β-carborundum | Tersoff (force field) | bulk modulus K: 224 GPa [observed: bulk modulus 224 GPa (β (cubic))]
TiCo₆Si₃Ge₃ (No. 156) | PBEsol | enthalpy of formation: -0.48 eV/atom
CdO (F-43m), (110) surface, 9.1 Å film | PBE | ionization potential (IP): 5.64 eV
WMoSi4 (Cmmm), (010) surface, 15.7 Å film | PBE | E_vac − E_F: 4.46 eV
BiSb₃Se₂Te₄ (No. 8), 2D slab, 1 layer thick | PET-MAD-S 1.6+D3(BJ) (machine-learned potential) | cleavage energy: 0.35 J m-2
In2PAs (R-3m), (11-20) surface, 3.9 Å film | PET-OMat-S (machine-learned potential) | specific surface energy: 0.35 J m-2
wurtzite GaP (P63mc), (11-20) surface, 3.9 Å film | PBEsol | calculated band-gap energy: 1.96 eV [observed: GaP (P63mc): band gap 2.19 eV (nanostructure, film, 10 K, photoluminescence excitation)]
Ti₅Al (No. 189) | PBEsol | density of states within about 0.4 eV of the Fermi energy: 1.082 states/eV per atom
SrSi2 (I41/amd) | LDA | volume per atom: 21.6 Å³/atom [observed: volume 22.63 Å³/atom (diffraction)]
Si₃C (No. 115) | MEAM (force field) | volume per atom: 15.2 Å³/atom
InGaPSb (R3m) | PBE | enthalpy of formation: -0.08 eV/atom
scheelite-type lead(II) molybdate | PBE (remark: doubtful: it includes the strain energy of another functional's geometry) | enthalpy of formation: -1.89 eV/atom [observed: formation enthalpy -1051.9 kJ/mol, or -1.817 eV/atom (wulfenite, 298.15 K)]